1. Sr2SeI2 (R-3m), same cell size and shape as Sr2TeI2: rVV10 calculated band gap 2.84 eV
2. B5AlN4P2 (R3): PBEsol calculated band gap 2.17 eV
3. Ta4Ir5Bi5 (I-4): revM11 calculated band gap 5.33 eV
4. triclinic CaGe2O5, (010) biaxial strain, ε∥ = +3%, ε⊥ = 0: PBEsol calculated band gap 2.12 eV
5. Hg2MgS3 (P-3m1), same cell size and shape as MgHg2Se3: r2SCAN calculated band gap 0.00 eV
6. Hf4Nb4Mo (I4/mmm): PBEsol+DMFT calculated band gap 0.00 eV
7. Sn2TiO4 (P42/mbc): B3LYP calculated band gap 2.59 eV [expt.: band gap = 1.5 eV (powder, surface photovoltage spectroscopy)]
8. In5SbSe9 (P31m): LDA calculated band gap 0.00 eV
9. AgCuCdSiTe4 (I-4), -0.8% biaxial strain in the (001) plane: HSE06 calculated band gap 1.19 eV
10. CO2 (Pbcn), at 3 GPa: HSE06+D3 calculated band gap 8.53 eV
11. V2SnSrO8 (P-3m1): HSE06 (remark: doubtful: the cell's symmetry or starting geometry may have kept it from a lower structure) calculated band gap 4.79 eV
12. Ga3TiZr2 (P4/mmm): PBEsol+DMFT calculated band gap 0.00 eV
13. orthorhombic ZrCaO3 (Pnma), (010) biaxial strain, ε∥ = +2.4%, ε⊥ = 0: HSE06 calculated band gap 5.50 eV
14. LiIO3 (P63), +2% uniaxial deformation along [0001], cell otherwise fixed: HSE06@PBE calculated band gap 4.67 eV [expt.: unstrained LiIO3 (P63): band gap = 4.43 eV (experimental indirect gap at room temperature)]
15. rock-salt TaC (Fm-3m), biaxial ε∥ = -3.6%, (111) plane: GW (G0W0@PBEsol) calculated band gap 0.00 eV
16. Hg3Sc2Sb4 (P-43m), uniaxially strained by +2.4% along [110]: PBEsol calculated band gap 0.28 eV
17. cassiterite (SnO2), biaxial ε∥ = -0.75%, (100) plane: HSE06 calculated band gap 2.99 eV [expt.: unstrained SnO2 (P42/mnm): band gap = 3.54 eV]
18. Sn2Na4Ba2SeS5Te2 (Cm): M06-SX calculated band gap 3.21 eV
19. CuK2Cl3 (I4/mmm): TASK calculated band gap 3.08 eV
20. MnGaCu2Se4 (Ama2): HSE06 (remark: not the ground state) calculated band gap 0.00 eV
21. C14 Laves phase Re2U, +3% uniaxial deformation along [0001], cell otherwise fixed: PBEsol calculated band gap 0.00 eV
22. Mn2HfAs2 (I4/mmm), biaxial ε∥ = -1%, (110) plane: MS1 calculated band gap 0.00 eV
23. InAl2GaSb3As (Pm), -1% biaxial strain in the (001) plane: HSE06 calculated band gap 0.18 eV
24. FeCo2Pb (Fm-3m), on the lattice of FeCo2Ga: vdW-DF2 calculated band gap 0.00 eV
25. pyrite-type ZnO2, uniaxially strained by +2% along [110]: DD-PBE0 calculated band gap 4.92 eV [expt.: ZnO2 (Pa-3): band gap = 4.5 eV (nanostructure, optical measurement)]
26. Zr2Cu4Te5S (Cm), biaxial ε∥ = +1.5%, (001) plane: evGW@r2SCAN calculated band gap 0.75 eV
27. Pt5Ni2 (I4/mmm), +1.5% uniaxial strain along [110], other dimensions held: HSE06 calculated band gap 0.00 eV
28. IrFeMn4Ta2 (Pm): HSE06 (remark: not the ground state) calculated band gap 0.00 eV
29. Al7Cu2Ni5 (Cmmm): BLYP calculated band gap 0.00 eV
30. Pd2C (I4/mcm): r2SCAN (remark: doubtful) calculated band gap 0.00 eV
31. AgAuGa2Se4 (I-4), +2.25% uniaxial strain along [100], other dimensions held: r2SCAN (remark: doubtful: the gap is so narrow that the bands may be crossed or inverted) calculated band gap 0.14 eV
32. Ni3Ag6InSb (Cm), +1% uniaxial strain along [010]: HSE06 calculated band gap 0.00 eV